Computed values

orthorhombic Ag₃LiSi₂O₆ (space group Pca2₁); DFT-HSE06; calculated minimum direct energy gap 2.35 eV
tetragonal Ga₂MgGeN₄ (space group I4̄2m); r2SCAN+rVV10; calculated minimum direct energy gap 2.58 eV
monoclinic barium diselenide (BaSe₂) (space group C2/c); DFT-HSE06; calculated minimum direct energy gap 1.68 eV
monoclinic As₂TeS₂ (space group P2₁); DFT-HSE06; calculated minimum direct energy gap 2.11 eV
orthorhombic Al₃BN₄ (space group Pmn2₁); DFT-HSE06; calculated minimum direct energy gap 6.06 eV; density 3.37 g cm⁻³; decomposition energy ΔEd (compound minus competing phases) 168 meV/atom
tetragonal SnZn₂GeP₄ (space group I4̄); DFT-HSE06; calculated minimum direct energy gap 2.06 eV
NaVO3 (space group Cc); DFT-HSE06; calculated minimum direct energy gap 3.44 eV; vs measured: NaVO3 (C2/c): band gap 3.1 eV (powder, 295 K, diffuse reflectance)
tetragonal Bi₂₈Sn₁₁Sr₂₈K₄ (space group P4̄); DFT-HSE06; calculated minimum direct energy gap 0.71 eV
double perovskite MoMgBa₂O₆; r2SCAN+U; calculated minimum direct energy gap 2.60 eV; calculated SOC-corrected band gap 2.54 eV; vs measured: band gap 2.7 eV (powder, diffuse reflectance)
orthorhombic NbLuO₃ (space group Ima2); DFT-HSE06; calculated minimum direct energy gap 2.24 eV; calculated SOC-corrected band gap 2.20 eV
Ge4O3Se5 (space group P2); DFT-HSE06; calculated minimum direct energy gap 2.52 eV
HgCdSnS4 (space group Imma); DFT-HSE06; calculated minimum direct energy gap 0.90 eV
4H-germanium; DFT-HSE06; calculated minimum direct energy gap 0.55 eV; calculated SOC-corrected band gap 0.45 eV
Na2CS3 (space group C2/c); DFT-HSE06; calculated minimum direct energy gap 2.67 eV
trigonal Ga₃ZnNaAs₂Se₂ (space group P3m1); DFT-HSE06; calculated minimum direct energy gap 1.00 eV
monoclinic InCaBaSbO₆ (space group P2₁); DFT-HSE06; calculated minimum direct energy gap 3.50 eV; density 6.31 g cm⁻³; decomposition energy ΔEd (compound minus competing phases) 43 meV/atom
cubic ThRa₆O₈ (space group Fm3̄m); DFT-HSE06; calculated minimum direct energy gap 3.57 eV
monoclinic SnHfS₄ (space group P2/m); HSE06+D3; calculated minimum direct energy gap 1.53 eV; density 5.43 g cm⁻³; decomposition energy ΔEd (compound minus competing phases) 61 meV/atom
orthorhombic calcium sulphate (CaSO₄) (space group Pmn2₁); DFT-HSE06; calculated minimum direct energy gap 8.47 eV
tetragonal ordered BeTe₀.₈Se₀.₂ (space group I4̄m2); DFT-HSE06; calculated minimum direct energy gap 2.62 eV
orthorhombic ZnPbO₂ (space group Ima2); DFT-HSE06; calculated minimum direct energy gap 3.46 eV; density 8.07 g cm⁻³; decomposition energy ΔEd (compound minus competing phases) 64 meV/atom
monoclinic yttrium niobate (YNbO₄) (space group P2/c); DFT-HSE06; calculated minimum direct energy gap 5.32 eV; calculated SOC-corrected band gap 4.97 eV; vs measured: YNbO4 (C2/c): band gap 4.1 eV (powder, absorption edge and luminescence excitation); YNbO4 (monoclinic fergusonite, C2/c): band gap 4.55 eV (powder, UV-vis diffuse reflectance)
orthorhombic ZnMg₂Se₂S (space group Cmc2₁); DFT-HSE06; calculated minimum direct energy gap 3.50 eV; calculated SOC-corrected band gap 3.41 eV; density 3.50 g cm⁻³; decomposition energy ΔEd (compound minus competing phases) 26 meV/atom
trigonal Nb₂Bi₂Li₂O₉ (space group P3̄c1); HSEsol; calculated minimum direct energy gap 4.29 eV; calculated SOC-corrected band gap 3.93 eV; density 6.20 g cm⁻³; decomposition energy ΔEd (compound minus competing phases) 105 meV/atom
orthorhombic Bi₂O₂ICl (space group Pmma); DFT-HSE06; calculated minimum direct energy gap 3.16 eV
tetragonal SnHg₂S₄ (space group I4̄2m); DFT-HSE06; calculated minimum direct energy gap 1.70 eV
orthorhombic barium tetraborate (BaB₄O₇) (space group Pmn2₁); DFT-HSE06; calculated minimum direct energy gap 9.10 eV
LiB (space group Fd-3m); DFT-r2SCAN; calculated minimum direct energy gap 1.54 eV
orthorhombic Pd₂Cu₃AgO₆ (space group Pmna); DFT-HSE06; calculated minimum direct energy gap 1.70 eV
ZnInAsTe (space group R3m); DFT-HSE06; calculated minimum direct energy gap 1.02 eV
tetragonal Ti₂HgCaO₆ (space group P4₂2₁2); DFT-r2SCAN; calculated minimum direct energy gap 2.33 eV
rhombohedral Hf₂ZnCdN₄ (space group R3m); DFT-HSE06; calculated minimum direct energy gap 1.73 eV